Computed values

At the DFT (PBEsol) level, Hf2Ge in I4/mcm, no. 140 shows a phonon-limited resistivity at 300 K of 22.0 μΩ cm. As measured, Hf2Ge (I4/mcm) has a resistivity of 40 μΩ cm (polycrystal, 293 K, four-probe).

At the DFT (LDA) level, Ca3InO in Pm-3m, no. 221 shows an energy of formation of -1.63 eV/atom.

According to DFT (PBEsol), Lu4Au3Li in P4/mmm, no. 123 (fixed Y4Au3Li cell) (remark: without LO-TO splitting) has a top optical phonon of 292 cm-1.

At the OFR2 level, MgZn3S4 in P-43m, no. 215 (biaxial ε_∥ = -3%, (001) plane) shows an energy relative to the unstrained cell of 9.963 meV/atom and a mean in-plane stress, positive in tension of -2.714 GPa.